With PET-OMAD-S (machine-learned potential), we obtain for NbB (Pnma) a compression modulus of 228 GPa.

In experiments on unstrained Sn (beta-Sn, body-centred tetragonal, I41/amd), the highest zone-centre phonon is 125.1 cm⁻¹ (300 K, Raman scattering). Calculations on white tin (tin) (under uniaxial strain of +1% in the [001] direction, other dimensions fixed) with HSE06 (remark: without LO-TO splitting) yield a top zone-centre optical mode of 126 1/cm.

Calculations on FeNbTa (Imma, orthorhombic) with HISS yield a volume per atom of 15.4 Å^3/atom.

Calculations on GeBi2Se4 (R-3m) with r²SCAN+rVV10 yield a lattice parameter a of 4.090 Å, a length of lattice vector c of 39.17 Å, a ρ of 7.079 g/cm³, an avg. NN distance r_NN of 2.836 Å, a shortest Se nearest-neighbour distance of 2.829 Å and a maximum distance from Se to its first-shell neighbors of 3.079 Å.

With LDA, we obtain for BeMg₃N₂O (P4/mmm, tetragonal) a heat of formation of -1.57 eV per atom.

Calculations on AlGa₄P₂N₂Sb (Imm2, orthorhombic) with PET-MAD-S 1.6 (machine-learned potential) yield a compression modulus of 98 GPa.

With r2SCAN, we obtain for BeCsAs (P6₃/mmc, hexagonal) a heat of formation of -0.46 eV per atom.

With r2SCAN, we obtain for AuInSb₂ (Pmm2, orthorhombic) (with the lattice vectors of InGaSb₂) (remark: doubtful: the cells may differ in a second way, such as a distortion that only some of them made, so their differences needn't come from the stated change; without LO-TO splitting) a top zone-centre optical mode of 126 1/cm.